With LDA, we obtain for Fe7Co5Ni2 (space group P2/m) (-1% biaxial strain in the (001) plane) a magnetic moment per atom of 2.10 Bohr magnetons per atom.

With r2SCAN, we obtain for Ti3VSi2Ge2 (space group Pmmm) (remark: doubtful: the average over energy may be far from the value at the Fermi level itself, and can even change the other way) a density of states N(E) averaged over approximately E_F ± 0.2 eV of 0.585 states/eV per atom.

With PBEsol, we obtain for ZrRu2PbO6 (space group P4/mmm) (remark: without LO-TO splitting) a highest optical phonon frequency at Γ of 730 1/cm.

With PBE, we obtain for NiRuVSi (space group I-4m2) (at p = 16 GPa) a density of states N(E) averaged over approximately E_F ± 0.4 eV of 0.993 states/eV per atom, a near-E_F spin polarization of -6.58 % and a largest local magnetic moment (spin contribution) of 0.653 μB.

With WC, we obtain for ZrHfO4 (space group P-4m2) ([001] axis strained uniaxially by +2%) a computed minimum direct band gap of 4.326 eV.

With PBEsol, we obtain for ZnCs4Cl6 (space group Im-3m) a cell parameter a of 9.587 Å, a volumetric mass density of 3.052 g/cm³, a mean nearest-neighbour (NN) spacing of 2.827 Å, a shortest center-to-vertex distance in the Cs coordination polyhedron of 3.391 Å and a longest Cs–neighbour distance in the first coordination sphere of 3.391 Å.

With PBE, we obtain for Y2PtZn (space group P4/mmm) (+0.5% biaxial strain in the (001) plane) a cell parameter a of 3.571 Å, a cell parameter along the c axis of 6.986 Å, a volumetric mass density of 8.168 g/cm³, a mean nearest-neighbour (NN) spacing of 3.050 Å, a shortest center-to-vertex distance in the Zn coordination polyhedron of 3.113 Å and a longest Zn–neighbour distance in the first coordination sphere of 3.113 Å.

With PBE, we obtain for SiGe (space group Pmma) (biaxially strained by -2% in the (100) plane) a computed E_g of 0.19 eV. When Si0.5Ge0.5 (alloy, amorphous) is measured, the optical gap is 1.43 eV (film, hydrogenated a-Si,Ge:H, about 50 at.% Ge, magnetron sputtered, Tauc plot).

Calculations on a sheet of GaGe2SbS5 (in the ScGe2SbS5 lattice) with PBEsol yield a conduction-band effective mass of 0.19 m_0.

Calculations on GaInN2 (space group R3m) (biaxially strained by -2.4% in the (0001) plane) with PBE yield a cell parameter a of 3.313 Å, a cell parameter along the c axis of 16.94 Å, a volumetric mass density of 6.576 g/cm³, a mean nearest-neighbour (NN) spacing of 1.999 Å, a shortest center-to-vertex distance in the Ga coordination polyhedron of 1.935 Å and a longest Ga–neighbour distance in the first coordination sphere of 2.015 Å.

With MACE-MPA-0 (machine-learned potential), we obtain for Ag2Ni3Sn2 (space group C2/m) (-1.2% biaxial strain in the (001) plane) a strain energy of 1.149 meV per atom and a mean biaxial stress (tension positive) of -0.823 GPa.

With HSE06@PBE, we obtain for Li2TaNbO6 (space group R3) (+2.25% biaxial strain in the (11-20) plane) a computed minimum direct band gap of 5.319 eV.

With PBEsol, we obtain for FeTaO4 (space group F222) (-0.8% uniaxial strain along [100]) a magnetic moment per atom of 0.00 Bohr magnetons per atom.

Calculations on La2MgO4 (space group I4/mmm) with LDA yield a computed minimum direct band gap of 2.465 eV.

With PBEsol, we obtain for Ni5CoFe2 (space group Pmmm) (biaxially strained by -0.8% in the (100) plane) a cell volume per atom of 10.5 Å^3/atom.

Calculations on W2GeSi3 (space group Imma) (at p = 1.5 GPa) with PBE yield a longest W–neighbour distance in the first coordination sphere of 2.713 Å and a volumetric change of -0.715 %.

Calculations on Cs2Rb2Se3S3 (space group Cm) with PBE+D3(BJ) yield a conduction-band effective mass of 0.61 m_0.

With rev-vdW-DF2, we obtain for PbS (space group Cmcm) a cell volume per atom of 26.0 Å^3/atom. Measurements on PbS (Fm-3m) find a volume of 25.91 Å³/atom (150 K, diffraction).

With revPBE, we obtain for PdTiSi (space group F222) (in the TiGeSi lattice) a density of states N(E) averaged over approximately E_F ± 0.2 eV of 0.778 states/eV per atom.

With PBE, we obtain for AgMgSrN (space group F-43m) a ΔE_f of 0.33 eV per atom.

With PBE, we obtain for Sc2RuFeO6 (space group Pmm2) (remark: doubtful) a magnetic moment per atom of 0.33 Bohr magnetons per atom.

With PET-OMAD-S+D3(BJ) (machine-learned potential), we obtain for CdI2-type MgI2 a lowest q = 0 optical phonon frequency ν_opt (minus sign if imaginary) of 68.77 1/cm.

With PBEsol, we obtain for SnSi5C6 (space group P3m1) (at 3 GPa) a lowest q = 0 optical phonon frequency ν_opt (minus sign if imaginary) of 89.28 1/cm.

With PBEsol, we obtain for AlN ([11-20] axis strained uniaxially by +0.75%) a computed minimum direct band gap of 4.058 eV. When unstrained AlN (adamantine, P63mc) is measured, the band gap is 6.2 eV (300 K).

Calculations on YRe2SiC (space group Cmcm) (-2% biaxial strain in the (001) plane) with PBE yield a density of states N(E) averaged over approximately E_F ± 0.2 eV of 0.467 states/eV per atom, a strain energy of 13.95 meV per atom and a mean biaxial stress (tension positive) of -7.246 GPa.

Calculations on Mn3MgS4 (space group P-4m2) with SevenNet-0 (machine-learned potential) yield a B_0 of 55 GPa.

Calculations on GaInO3 (space group P63/mmc) with PBEsol yield an elastic stiffness coefficient c33 of 279.1 GPa, an elastic stiffness coefficient c44 of 92.64 GPa, a ν_VRH of 0.320, a longitudinal wave velocity of the polycrystalline aggregate of 6.565 km/s, a polycrystalline transverse sound velocity of 3.380 km/s and a Debye temperature from elastic constants of 498.5 K.

Calculations on ZnMg5S6 (space group C2/m) ([100] axis strained uniaxially by +2%) with WC yield a reciprocal of the direction-averaged inverse hole effective mass of 0.689 m_0, a strain energy of 2.716 meV per atom and a σ_uniaxial (tensile > 0) of 2.481 GPa.

With PBEsol, we obtain for AuSbS2 (space group P3m1) (at p = 2 GPa) a volumetric change of -3.634 %.

With PBE, we obtain for GeBiSbTe4 (space group C2/m) (biaxially strained by +1% in the (001) plane) a cell parameter a of 27.17 Å, a b lattice parameter of 4.388 Å, a cell parameter along the c axis of 7.480 Å, a volumetric mass density of 6.830 g/cm³, a mean nearest-neighbour (NN) spacing of 2.989 Å and a shortest center-to-vertex distance in the Bi coordination polyhedron of 3.099 Å.

Calculations on Co7Ta4Ge6 (space group Im-3m) with r2SCAN yield a density of states N(E) averaged over approximately E_F ± 0.4 eV of 0.447 states/eV per atom, a near-E_F spin polarization of -15.58 % and a largest local magnetic moment (spin contribution) of 1.330 μB.

Calculations on MoW3Se5Te3 (space group P3m1) with HSE06 yield a computed E_g of 0.93 eV.